Computed values

[HSE06+D3(BJ)] CrSiTe₃ (space group R-3): theoretical energy band gap = 0.69 eV; vs observed: band gap 0.4 eV (layered rhombohedral R-3, single crystal, 300 K, UV-visible absorption)
[DFT (r2SCAN)] BeZnSi₂P₄ (space group I-4) (remark: doubtful): effective mass of electrons = 0.32 mₑ
[DFT (PBEsol)] DyYV₂O₈ (space group I-4m2): maximum local spin moment = 4.866 μ_B, mixing enthalpy with respect to I41/amd YVO₄ and I41/amd DyVO₄ = -0.897 meV/atom
[DFT (PBEsol)] BaCaZn₂Ge₂ (space group P-3m1): formation enthalpy = -0.54 eV/atom
[DFT (r2SCAN)] NiAs-type TiS, under biaxial strain of -0.8% in the (10-10) plane (remark: doubtful: the average over energy may be far from the value at the Fermi level itself, and can even change the other way): mean density of states in a window of roughly ±0.2 eV centred on EF = 0.626 states/eV per atom
[DFT (PBEsol)] Ba₃Si₅ (space group P-62m): lowest optical phonon frequency at Γ (imaginary shown as negative) = 88.09 cm^-1, phonon-limited basal-plane resistivity at 300 K = 120.5 μΩ·cm, c-axis resistivity due to electron-phonon scattering at 300 K = 162.7 μΩ·cm, mean free path le of conduction electrons at 300 K = 3.347 nm
[Stillinger-Weber (force field)] Hg3ZnSe2Te2 (space group R3m): polycrystalline shear modulus in the Voigt-Reuss-Hill approximation = 16.79 GPa, Young's modulus (Voigt–Reuss–Hill average) = 45.17 GPa, C11 = 68.54 GPa, C12 = 36.46 GPa, C13 = 36.74 GPa, C33 = 83.10 GPa
[MACE-MPA-0 (machine-learned potential)] Ba₂Y₂O₅ (space group Ima2): K0 = 84 GPa